Cs2BaSrCl6 [P4/m] by HSE06 hybrid DFT => calculated E<sub>gap</sub> 6.3 eV
hexagonal ScRuSi by HSE06 hybrid DFT => calculated E<sub>gap</sub> 0.0 eV [observed: ScRuSi (Pnma): band gap 0 eV (a metal, no gap)]
Mg<sub>2</sub>CdZnO<sub>4</sub> [I-42m], +2.4% biaxial (001) strain at constant perpendicular cell length by AM05 => calculated E<sub>gap</sub> 1.4 eV
SbInS<sub>3</sub> [R3c] by HSE12s => calculated E<sub>gap</sub> 1.8 eV
NaSrAt3 [P63/mmc], at 3 GPa by GAM => calculated E<sub>gap</sub> 1.5 eV
Ba<sub>2</sub>CuO<sub>2</sub>F<sub>2</sub> [I4/mmm], strained +3.6% in shear between [110] and [001] by HSE06 hybrid DFT => calculated E<sub>gap</sub> 0.0 eV
RuPb [Pm-3m], lattice parameters set to RuSn values by HSE06 hybrid DFT => calculated E<sub>gap</sub> 0.0 eV
MgCdSnS3 [Cm] by HSE06 hybrid DFT => calculated E<sub>gap</sub> 1.2 eV